Simulation summary

hcp Nb / SevenNet-l3i5 (machine-learned potential) / V/N: 19.0 Å³ per atom; vs measured: Nb (Im-3m): volume 18.56 Å³/atom (diffraction)
Ga2TeS in R-3m / LDA / DOS within ~0.2 eV of EF: 0.404 states/eV per atom / ⟨vF⟩: 8.793 10⁵ m/s
ZrGeO4 in P4/nbm / rigid-ion Morse (force field) / bulk modulus K: 262 GPa; vs measured: ZrGeO4 (I41/a): bulk modulus 238 GPa
rock-salt HfC in Fm-3m / r²SCAN / V/N: 12.4 Å³ per atom
MgZn4S4Se in R3m, No. 160, under uniaxial strain of +0.75% in the [1-100] direction / LDA / calculated band-gap energy: 1.60 eV
Li6TeO6 in R-3, No. 148, +1.2% biaxial strain parallel to (0001) / PBE / cell length a: 5.862 angstrom / unit-cell edge length c: 13.52 angstrom / crystal density: 3.284 g cm⁻³ / mean nearest-neighbour (NN) spacing: 1.947 angstrom / minimum first-shell distance around Li: 1.946 angstrom / largest Li–ligand distance in the first coordination shell: 2.143 angstrom; vs measured: unstrained Li6TeO6 (R-3): a = 7.922, c = 6.956 Å (diffraction)
InSb in P4/mmm, No. 123, keeping the BiSb lattice / r2SCAN+rVV10 (remark: doubtful) / ⟨vF⟩: 10.18 10⁵ m/s
TaNb3Se8 in P2/m, No. 10, ε = +1.5% along [100], all other strain components zero / PBEsol / DOS within ~0.4 eV of EF: 0.637 states/eV per atom
SnGe in Fmmm / LDA / calculated band-gap energy: 0.00 eV
Os in P6_3/mmc, No. 194 / PBEsol / bulk modulus K: 435 GPa; vs measured: bulk modulus 405.2 GPa (300 K)
WHf2MoS5Se3 in Pm / PBE+D3(BJ) / V/N: 20.1 Å³ per atom
Mg3Bi in Pm-3m, No. 221, keeping the Mg3Sb lattice / PBEsol (remark: doubtful) / ⟨vF⟩: 9.913 10⁵ m/s
B2 LiCl / optB86b-vdW / total energy with respect to the NaCl-type structure: 285.6 meV atom⁻¹
CdHgSe2 in P-4m2 / PBE0 / calculated band-gap energy: 0.92 eV
SnSb7 in R3m, No. 160 / LDA / V/N: 29.2 Å³ per atom
Nb2Mo3 in C2/m, No. 12, under uniaxial strain of +2% in the [100] direction / LDA / DOS within ~0.2 eV of EF: 0.570 states/eV per atom